Simulation summary

With DFT-PBE, we obtain for Ta2HfNbV2C4 (Pc) (2 + 2 superlattice) an average volume per atom of 12.4 A^3/atom.
Calculations on AlGaSb2 (C222) with PET-OMat-S (machine-learned potential) yield an average volume per atom of 24.0 A^3/atom.
Calculations on YBiSc2O6 (P-6m2) (2 + 2 superlattice) with DFT-PBE yield an average volume per atom of 14.4 A^3/atom.
Calculations on Hf2SnSiO8 (P-1) (1 + 1 superlattice) with DFT-PBE yield an average volume per atom of 11.5 A^3/atom.
Calculations on ZrSnSe2S2 (P3m1) (2 + 2 superlattice) with PBE+D3(BJ) yield an average volume per atom of 23.7 A^3/atom.
Calculations on HfZrTi2Ge4 (Pmm2) (2 + 2 superlattice) with DFT-PBE yield an average volume per atom of 17.8 A^3/atom.
Calculations on NbWGeSi3 (Cm) with DFT-PBEsol yield an average volume per atom of 14.2 A^3/atom.
With DFT-PBEsol, we obtain for cubic strontium zirconate an average volume per atom of 14.1 A^3/atom. When SrZrO3 (Pnma) is measured, the volume is 13.79 Å³/atom (diffraction).
With PET-MAD-S 1.6 (machine-learned potential), we obtain for InGaSbBi (R3m) (4 + 4 superlattice) an average volume per atom of 33.6 A^3/atom.
With PBE+D3(BJ), we obtain for Ga4AsPSb2 (P-4m2) (2 + 2 superlattice) an average volume per atom of 25.4 A^3/atom.
With r²SCAN+D3(BJ), we obtain for Ti2AgCu (P4mm) an average volume per atom of 15.1 A^3/atom.
Calculations on CuAu-ordered Ga2AsP (P-4m2) (1 + 1 superlattice) with PET-OMAD-S (machine-learned potential) yield an average volume per atom of 21.4 A^3/atom.
With PET-OMAD-S+D3(BJ) (machine-learned potential), we obtain for Hg2TeSe (P3m1) (1 + 1 superlattice) an average volume per atom of 30.6 A^3/atom.
Calculations on Zr6AlSn (Pm-3) with DFT-r2SCAN yield an average volume per atom of 21.8 A^3/atom.
With DFT-PBE, we obtain for TaNbAsP (Pmn2_1) (2 + 2 superlattice) an average volume per atom of 16.8 A^3/atom.
With DFT (LDA), we obtain for Al2AsP (P4/mmm) (1 + 1 superlattice) an average volume per atom of 16.6 A^3/atom.